Computed values

| Crystal | Space group | System | experiment | Theory | Remark | Mean atomic volume [Å³/atom] |
|---|---|---|---|---|---|---|
| SnGeSi | P-3m1 | - | - | PBEsol | - | 25.4 |
| Ti₃ZnC₂ MAX phase | - | - | - | MS-B86bl | - | 12.6 |
| Ni2B | I4/mcm | at 3 GPa | Ni2B (I4/mcm) at ambient pressure: volume = 8.82 Å³/atom (diffraction) | PBEsol | - | 8.4 |
| Bi2In2S | R-3m | - | - | LDA | - | 26.5 |
| Rb₂InSbI₆ | R3 | 1 GPa | - | HISS+SOC | - | 44.0 |
| Tl₂PtCl₆ | Fm-3m | - | volume = 25.79 Å³/atom (diffraction) | PET-OMat-S (machine-learned potential) | - | 28.5 |
| Ta₅Co | P2/m | - | - | PBEsol | doubtful: it relaxed to a cell whose proportions differ from the given one's by over 8% | 16.4 |
| NiAsSe | Pmn2₁ | - | NiAsSe (P213): volume = 16.66 Å³/atom (diffraction) | r2SCAN | - | 17.1 |